Calculated properties

## tetragonal VErGe in P4/nmm
DFT-r2SCAN results
incompressibility: 109 GPa

## orthorhombic Cu7O8AsF4 in Fdd2
DFT-r2SCAN results
G-modulus: 39 GPa
elastic modulus: 107 GPa

## hexagonal CrAs in P63/mmc
r2SCAN+rVV10 results
volumetric mass density: 6.38 g/cm^3
E_coh per atom: 3.81 eV per atom
density of states at the Fermi energy: 0.32 per eV per atom
measured: CrAs (B31 (MnP type), Pnma): density 6.81 g/cm³

## rutile MgF2
DFT-r2SCAN results
cell volume per atom: 10.8 A^3/atom
measured: volume 10.73 Å³/atom (diffraction)